Computed values

formula  symmetry  case  experiment  functional  remark  static dielectric constant
zincblende ZnS  -  -  static permittivity = 8.9 (300 K, oscillator fit to infrared reflectivity)  DFT (PBE)  -  9.4
greenockite (CdS)  -  (0001) plane strained biaxially by -1.6%  unstrained CdS (P63mc): static permittivity = 9.4 (low frequency)  DFT (PBE)  doubtful  9.8
rock-salt RbH  Fm-3m  -  -  DFT (PBE)  -  9.0
layered LiCoO2  R-3m  +2% biaxial strain in the (0001) plane  -  DFT (PBE)  doubtful  19.1
Ge1 Mg1 N1 P1  P3m1, no. 156  -  -  DFT (PBEsol)  -  11.3
ordered Ga0.5Al0.5P  P3m1, no. 156  -1.5% [11-20] uniaxial strain  -  DFT (PBE)  -  11.5
In1 O4 V1  I4_1/a, no. 88  -  -  DFT (PBEsol)  -  21.2
K1 P1 Sn1  P6_3mc, no. 186  -  -  DFT (PBEsol)  doubtful  12.1